When Y2InSe (R-3m, No. 166) is calculated with BLYP, the density of electronic states g(E) within roughly 0.2 eV on either side of the Fermi level is 0.467 states/eV per atom and the Fermi velocity averaged over the Fermi surface is 4.737 10⁵ m/s.
When chalcopyrite silver aluminium sulfide (I-42d, No. 122) (+2% axial strain along [001] at fixed cross-section) is calculated with PET-OMAD-S (machine-learned potential), the strain-induced change in total energy is 2.156 meV per atom and the uniaxial stress (tension positive) is 1.663 GPa.
When quicklime (-3% (111) biaxial strain) is calculated with r²SCAN, the atomic volume is 13.3 Å3/atom. Measurements on unstrained CaO (Fm-3m) find a volume of 13.92 Å³/atom (298 K, diffraction).
When K2AgIrCl6 (P-3m1, No. 164) (uniaxial strain ε = -0.5% along [1-100]) is calculated with r²SCAN (remark: without LO-TO splitting), the highest phonon wavenumber at q = 0 (without LO–TO splitting) is 319 cm⁻¹.
When CaYZn4 (Immm, No. 71) is calculated with vdW-DF3-opt2, the formation energy from the elements is -0.37 eV atom⁻¹.
When SrPd5 (P6/mmm) is calculated with SevenNet-l3i5 (machine-learned potential), the atomic volume is 19.2 Å3/atom. In the lab, SrPd5 (P6/mmm) shows a volume of 18.66 Å³/atom (diffraction).
When wurtzite SiGe (P63mc) (+3.6% shear strain between [11-20] and [0001]) is calculated with r²SCAN, the calculated electronic band gap is 0.53 eV. In the lab, Si0.5Ge0.5 (alloy, amorphous) shows an optical gap of 1.45 eV (film, hydrogenated a-Si,Ge:H, about 50 at.% Ge, glow discharge, Tauc plot).
We ran LDA on LiAsSe2 (R3m, No. 160) and found that its atomic volume is 20.0 Å3/atom. In the lab, LiAsSe2 (Cc) shows a volume of 21.74 Å³/atom (100 K, diffraction).
When ZrPbO4 (Cmmm) (on the lattice of ZrSnO4) is calculated with RS-DDH, the calculated electronic band gap is 3.26 eV.
When ordered Zn0.2Cd0.8S0.2Se0.8 (Imm2, No. 44) is calculated with HSE06 (remark: without LO-TO splitting), the highest phonon wavenumber at q = 0 (without LO–TO splitting) is 271 cm⁻¹.
We ran PBEsol on RbKZnO2 (I4mm, No. 107) and found that its total (electronic + ionic) dielectric constant is 7.3.
When ordered Hf0.5Ti0.5N (Pmmn, No. 59) is calculated with LDA (VWN), the density of electronic states g(E) within roughly 0.2 eV on either side of the Fermi level is 0.365 states/eV per atom.
We ran HSE06 on cadmium hafnate (R3c, No. 161) and found that its Γ-point frequency of the computational cell's topmost phonon branch is 774.6 cm⁻¹.
We ran PBEsol on Hf3Ru2Pd (P4/mmm, No. 123) and found that its basal-plane ρλ is 12.46 10⁻¹⁶ Ω m², its c-axis resistivity scaling figure of merit (ρ0λ) is 9.166 10⁻¹⁶ Ω m², its Voigt-Reuss-Hill Poisson ratio ν_VRH is 0.340, its longitudinal sound velocity vl (polycrystalline) is 4.527 km/s, its isotropic aggregate VS is 2.228 km/s and its Debye temperature from elastic constants is 289.9 K.
When ZrPdP (P-62m, No. 189) is calculated with r²SCAN, the density of electronic states g(E) within roughly 0.2 eV on either side of the Fermi level is 0.647 states/eV per atom.
When gold cyanide (P6mm, No. 183) is calculated with rev-vdW-DF2, the formation energy from the elements is 0.36 eV atom⁻¹.
When Cu3SbTe4 (I-42m, No. 121) is calculated with HISS, the density of electronic states g(E) within roughly 0.2 eV on either side of the Fermi level is 0.062 states/eV per atom.
When PdSi2 (Fm-3m, No. 225) is calculated with LDA (remark: without LO-TO splitting), the highest phonon wavenumber at q = 0 (without LO–TO splitting) is 275 cm⁻¹.
We ran r2SCAN-L on stannite Ag2CoSnS4 and found that its magnetization M is 0.00 μB per atom.
We ran PBEsol on VPtGe (P21/m) (+4.5% biaxial strain in the (100) plane, other dimensions held) and found that its density of electronic states g(E) within roughly 0.2 eV on either side of the Fermi level is 0.620 states/eV per atom and its average of the two in-plane principal stresses (tension taken as positive) is 15.66 GPa.
When Ge2TiF8 (C2/m, No. 12) is calculated with TASK, the calculated electronic band gap is 3.28 eV.
We ran PBEsol on ordered BaSe0.25Te0.75 (Pmmm, No. 47) (P = 1.5 GPa) and found that its wavenumber of the lowest-lying optical phonon at the Brillouin zone centre (negative if imaginary) is 40.46 cm⁻¹, its direction-averaged optical dielectric constant is 6.300 and its isotropically averaged refractive index n(λ → ∞) is 2.510.
When PdAuNiSn2 (P3m1) is calculated with SevenNet-0 (machine-learned potential), the formation energy from the elements is -0.29 eV atom⁻¹.
When YAu (P6_3/mmc, No. 194) is calculated with PBEsol, the atomic volume is 25.1 Å3/atom. Experiment gives YAu (Pm-3m) a volume of 22.54 Å³/atom (diffraction).